Calculated properties

Y6PtZn5 (Cmmm), (010) surface, 7.4 Å film by PBEsol => work function 3.6 eV
trigonal Ba4AlIn3Sn4H4 (P3m1) by PBEsol => cell volume per atom 25 A^3/atom
orthorhombic TiW (Pmmn), neutral point defect V_W (next to 8 Ti and 6 W), 32-atom cell, Ti-rich by optB88-vdW (remark: doubtful: it includes the strain energy of another functional's geometry) => energy of formation 4.3 eV
rhombohedral TeO3 (R-3c), point defect Y_Te, 1 in 8 by r2SCAN => calculated largest spacing between adjacent energy levels near the Fermi level 1.532 eV, calculated HOMO-LUMO gap 0.000 eV [lab value: undoped TeO3 (R-3c): optical gap 3.1 eV (at an unstated temperature, by diffuse reflectance)]
triclinic Cd2Zn4STe5 (P1), neutral point defect S_Te (site 4 of 5), 24-atom cell by rVV10 => calculated largest spacing between adjacent energy levels near the Fermi level 0.615 eV, calculated HOMO-LUMO gap 0.615 eV
tetragonal TiTaMo2 (110) surface (P4mm), 4.4 Å film by HSE06 (remark: doubtful: it includes the strain energy of another functional's geometry) => surface formation energy 2.7 J m⁻²
orthorhombic Bi4Se3O4 (Amm2), point defect Sn_Bi (site 1 of 3), 8.33% Sn by LDA (remark: doubtful) => total spin moment ms of the cell 0.000 Bohr magnetons, maximum atom-resolved spin moment 0.000 Bohr magnetons
tetragonal Y4SiSe3 (100) surface (I4/mmm), 11.4 Å film by HSE06 => calculated electronic band gap 0.0 eV
La3AuGa3Ge2 (P31m) by r2SCAN+rVV10 => N(E) within ~0.4 eV of EF 0.441 states/eV per atom
trigonal Co2Pt3Ni (P-3), neutral point defect Co_Ni, 36-atom cell by HSE06 (remark: doubtful: the cells may be in different spin or electronic states, so their differences needn't come from the stated change) => N(E) within ~0.4 eV of EF 0.325 states/eV per atom, degree of spin polarisation around EF -12.34 %, total spin moment ms of the cell 38.94 Bohr magnetons, maximum atom-resolved spin moment 2.320 Bohr magnetons
hexagonal BaSr2Ag6 (P6/mmm), point defect Li_Ag, 1 in 18 by HSE06 => N(E) within ~0.4 eV of EF 0.366 states/eV per atom
In2Te3 (P1), sheet, 1 layer by LDA => electron affinity χ 4.6 eV
cubic Ti12Zn3Sn (Im-3m) by r2SCAN => ΔEf -0.2 eV atom⁻¹
Nb2Rh (I4/mcm), (101) surface, 6.0 Å film by HISS => work function 4.3 eV
cubic Ca2PtAu (Fm-3m), point defect Y_Ca, 1 in 16 by r2SCAN => N(E) within ~0.4 eV of EF 0.462 states/eV per atom
orthorhombic MoNiSi (001) surface (Pnma), 10.4 Å film by HSE06 => work function 4.4 eV
chalcopyrite CuGaS2, point defect Ti_Ga, 6.25% Ti by DD-PBE0 => calculated largest spacing between adjacent energy levels near the Fermi level 1.648 eV, calculated HOMO-LUMO gap 1.648 eV, total spin moment ms of the cell 1 Bohr magnetons, maximum atom-resolved spin moment 0.798 Bohr magnetons [lab value: undoped CuGaS2 (chalcopyrite, I-42d): band gap 2.43 eV (300 K)]
monoclinic Hf2Ta2C3 (001) surface (C2/m), 15.9 Å film by SCAN+rVV10 => N(E) within ~0.2 eV of EF 0.369 states/eV per atom
Sc5ZrRh4 (P4/mmm), (110) surface, 6.8 Å film by r2SCAN+SOC (remark: doubtful: it includes the strain energy of another functional's geometry) => surface formation energy 1.6 J m⁻²
rhombohedral La2Ir3Ga (R-3m), point defect Pd_Ir, 1 in 12 by r2SCAN+rVV10 => substitution energy -0.2 eV
Pb2SnSeTe2 (P3m1), (11-20) surface, 4.4 Å film by optB86b-vdW => ionisation energy 4.8 eV
cubic Hf2RuRh (Fm-3m), point defect Fe_Rh, 1 in 8 by r2SCAN => degree of spin polarisation around EF 6.54 %
trigonal Sc6IrSb2 (P31m), neutral point defect V_Sb, 27-atom cell, from the pure elements by PBEsol => energy of formation 3.7 eV
hexagonal TiO (P-62m) by HSE03 (remark: doubtful: the average over energy may be far from the value at the Fermi level itself, and can even change the other way) => N(E) within ~0.4 eV of EF 0.098 states/eV per atom
trigonal LaScPt2Ge2 (11-20) surface (P-3m1), 8.7 Å film by PBEsol => calculated electronic band gap 0.0 eV
monoclinic ZrTa2C3 (C2/c), neutral point defect Ta_Zr, 36-atom cell by HSE06 => N(E) within ~0.4 eV of EF 0.241 states/eV per atom
MgLaAgSi2 (I-4m2), (100) surface, 8.5 Å film by TM => N(E) within ~0.2 eV of EF 0.598 states/eV per atom
La2Zr2O7 (Fd-3m), C substituting for O (next to 4 La), 1 in 28 by HSE06 (remark: doubtful: the run may have ended in a false, metastable or unconverged electronic or spin state) => calculated largest spacing between adjacent energy levels near the Fermi level 2.411 eV, calculated HOMO-LUMO gap 0.000 eV
trigonal Nb2C (P-3m1), point defect Ag_Nb, 1 in 18 by vdW-DF3-opt1 (remark: doubtful: it includes the strain energy of another functional's geometry) => substitution energy 2.8 eV
Sr2Ca4La (P3m1) by MACE-MPA-0 (machine-learned potential) => bulk elastic modulus 18 GPa
rhombohedral NaBS2 (R-3c), point defect Pb_Na, 16.7% Pb by PBEsol => total spin moment ms of the cell 0.999 Bohr magnetons, maximum atom-resolved spin moment 0.084 Bohr magnetons
rhombohedral Ti4CrN5 (R-3m), point defect O_N (site 3 of 3), 20% O by r2SCAN+rVV10 => N(E) within ~0.4 eV of EF 0.371 states/eV per atom, degree of spin polarisation around EF 1.22 %, total spin moment ms of the cell 2.964 Bohr magnetons, maximum atom-resolved spin moment 2.731 Bohr magnetons